DFT results

Y2Sc4Al3InN10 [C2/m] by SevenNet-0 (machine-learned potential) -> Voigt–Reuss–Hill shear modulus 99.39 GPa, isotropic Young's modulus in the Voigt–Reuss–Hill (VRH) scheme 255.0 GPa, highest Gamma-point phonon wavenumber of the calculated cell 673.4 cm-1, YSc2In2N5–YSc2Al2N5 mixing energy (C2/m endmembers as reference) -2.110 meV per atom, VRH Poisson's ratio 0.283, polycrystalline P-wave velocity 8.088 km s⁻¹
PtNiSi [P4/nmm], (100) surface, 12.4 Å thick by MACE-MPA-0 (machine-learned potential) -> γ_surf 1.65 J/m^2
NbPd8, (100) slab, roughly 8 Å in thickness, corresponding to a {110} face of the cubic parent by HSE06 -> calculated band gap 0.00 eV
RhPd4Zn5 [P4/mmm], (101) surface, 11.9 Å film by LDA -> calculated band gap 0.00 eV
BaPd2Au [R-3m], (10-10) surface, 4.0 Å thick by PBEsol -> DOS near EF (about ±0.2 eV) 0.495 states/eV per atom
Rb2PdAgF6 [I4/mmm] by r²SCAN -> DOS near EF (about ±0.4 eV) 0.288 states/eV per atom
TeO3 [R-3c], Pd substituting for Te, 1 in 8 by LDA -> net spin magnetic moment per cell 2 μ_B, max. atomic spin moment ms 0.312 μ_B
Cu3Nb2O8 [P-1] by vdW-DF-C09 (remark: not the ground state) -> calculated maximum bandgap in the neighbourhood of the Fermi energy 1.935 eV, calculated HOMO-LUMO gap 0.000 eV; vs experimental value: Cu3Nb2O8 (P-1): band gap 2.5 eV (film, 145 nm, 295 K, UV-vis absorption edge)
YLuO3 [R-3], (0001) surface, 9.9 Å film by HISS -> electron affinity χ 0.81 eV
beta-GaSe [P63/mmc], Ti substituting for Ga, 1 in 16 by r2SCAN+D3(BJ) -> net spin magnetic moment per cell 1 μ_B, max. atomic spin moment ms 0.787 μ_B
Sc3ZrGe2C2 [P3m1], Hf replacing Zr (Hf_Zr), 1 of 4 replaced by r²SCAN -> unit-cell edge length a 3.329 Å, cell parameter along the c axis 13.81 Å, average distance from the dopant site to its 3 nearest neighbors 2.244 Å, change in average atomic volume -0.275 %
Cu2HfSe2Te [C2/m], (110) surface, 7.7 Å thick by optB88-vdW -> ionisation energy 5.45 eV